DFT results

## TiVN2 [P4/mmm]
PET-OMat-S (machine-learned potential) results
C44: 129.5 GPa
isotropic Poisson ratio (VRH): 0.266
vL (polycrystal): 9.259 km/s
isotropic aggregate VS: 5.227 km/s
Debye temperature from elastic wave velocities: 825.6 K

## ordered In0.5Al0.5P0.5As0.5 [R3m]
DFT-LDA results
lattice parameter a: 4.061 angstrom
c-axis length: 19.82 angstrom
mass per unit volume: 4.358 g/cc
average nearest-neighbor distance: 2.416 angstrom
shortest interatomic distance d_min: 2.345 angstrom

## ordered AlTe0.5Se0.5 [R3m]
PBE+D3(BJ) results
volume: 27 Å³/atom

## Sn2SiGe3 [P3m1], P substituting for Ge (next to 1 Si and 3 Sn), 1 in 12
DFT (PBEsol) results
density of states within about 0.4 eV of the Fermi energy: 0.159 states/eV per atom

## CoNiSi4 [I41/amd], (110)-oriented surface, 7.6 Å thin film
DFT (PBE) results
density of states within about 0.2 eV of the Fermi energy: 0.396 states/eV per atom

## PtSn4 [Ccce], (001) surface, 13.1 Å film
LDA (VWN) results
remark: doubtful: it includes the strain energy of another functional's geometry
surface formation energy: 0.8 J/m^2

## CuAu-ordered InGaSb2 [P-4m2]
r2SCAN meta-GGA results
volume: 32 Å³/atom

## PtCu6 [C2/m]
DFT (PBE) results
density of states within about 0.2 eV of the Fermi energy: 0.327 states/eV per atom

## MoCoSi [F-43m]
DFT (PBEsol) results
density of states within about 0.2 eV of the Fermi energy: 1.345 states/eV per atom
Fermi velocity averaged over the Fermi surface: 1.883 10⁵ m/s
spin polarization ratio near the Fermi energy: 32.07 %
GH: 90.51 GPa
modulus of elasticity (Hill average): 239.1 GPa
C11: 341.4 GPa

## fluorite CdF2
r2SCAN+D3(BJ) results
calculated minimum direct band gap: 4.327 eV
lab value: smallest direct gap 8.7 eV

## Ge3BrI5 [P3m1], In substitutional on Ge (site 2 of 3), 8.33% In substitution
HSEsol results
remark: doubtful
net μ_spin per cell: 0.500 Bohr magnetons
maximum atom-resolved spin moment: 0.176 Bohr magnetons

## SnGeSiN4 [Pm], neutral missing Sn atom (site 1 of 2), 28 atoms per supercell, pure elements as reference
DFT (PBE) results
E_f: 6.5 eV

## 1T-HfS2 [P-3m1], sheet, 1 layer
rev-vdW-DF2 results
EA: 5.4 eV

## BN [P-6m2], 2D slab, 2 layers thick
GLLB-SC results
remark: doubtful
electron effective mass: 0.55 m0

## rock-salt RbBr, (110)-oriented surface, 9.9 Å thin film
SevenNet-l3i5+D3(BJ) (machine-learned potential) results
surface formation energy: 0.3 J/m^2

## Fe3Si [Fm-3m]
DFT-LDA results
lattice parameter a: 5.470 angstrom
lab value: a = 5.64 Å

## ε-Ti2N [P42/mnm], (001) surface, 4.5 Å film
DFT-LDA results
density of states within about 0.2 eV of the Fermi energy: 1.090 states/eV per atom

## PtNiGeSi, (010) film, about 12 Å thick, with Ir for the outermost Pt
DFT (PBE) results
average nearest-neighbor distance: 2.357 angstrom
thickness between the outermost atoms: 10.62 angstrom
nearest-neighbour distance from a substitution site to the rest of the slab: 2.292 angstrom

## MgZn3S4 [P3m1], neutral Cu interstitial, 32-atom cell
DFT (PBE) results
maximum host-atom displacement: 0.135 angstrom

## LaRhGe3 [Fmm2], under +1.2% of biaxial strain in the (110) plane (on the ordered crystal's own axes)
optB88-vdW results
density of states within about 0.4 eV of the Fermi energy: 0.315 states/eV per atom

## α-LiAlO2 [R-3m], (11-20) surface, 5.7 Å film
DFT (PBE) results
surface formation energy: 1.8 J/m^2

## PbF2 [P41212]
DFT (PBEsol) results
E_f: -2.3 eV per atom
lab value: PbF2 (phase not stated): formation enthalpy -158.5 kcal/mol, or -2.291 eV/atom (single crystal, 298 K)

## Ti, (10-10) surface slab, thickness ≈ 14 Å
DFT (PBEsol) results
WF: 3.6 eV

## Mn2Pd3Ni3 [P-4m2], Ti substitutional on Mn (next to 4 Ni and 8 Pd), 1-in-8 replacement
MACE-MPA-0 (machine-learned potential) results
energy of substitution: -1.6 eV

## HfP [Fm-3m], (001)-oriented surface, 7.9 Å thin film
PET-OMAD-S (machine-learned potential) results
surface formation energy: 0.8 J/m^2

## BaNi2As2 [C2/m], (001)-oriented surface, 4.0 Å thin film
DFT (PBE) results
WF: 4.3 eV

## TiTaNb2C4 [P4mm], (110) surface, 11.1 Å film
DFT-LDA results
WF: 3.9 eV

## ordered W0.5Mo0.5SSe [Cm], 2D slab, 2 layers thick
r2SCAN meta-GGA results
remark: doubtful
IP: 5.3 eV

## Sn2GeSiO8 [C2]
MACE-MPA-0 (machine-learned potential) results
E_f: -1.9 eV per atom

## KH2OBr3 [Pc]
DFT (PBEsol) results
lattice parameter a: 4.402 angstrom
cell length b: 9.193 angstrom
c-axis length: 8.758 angstrom

## TiGe3O8 [Cmmm], N substitutional on O (site 2 of 3), 1-in-16 replacement
DFT (PBEsol) results
lattice parameter a: 6.337 angstrom
cell length b: 6.364 angstrom
c-axis length: 5.846 angstrom
average distance from the dopant site to its 3 nearest neighbors: 1.941 angstrom
relative change in volume per atom: 0.825 %

## Nb4CoSi [P4/mcc], (101)-oriented surface, 7.7 Å thin film
r2SCAN meta-GGA results
calculated band gap: 0.0 eV
lab value: bulk Nb4CoSi (P4/mcc): band gap 0 eV (a metal, no gap)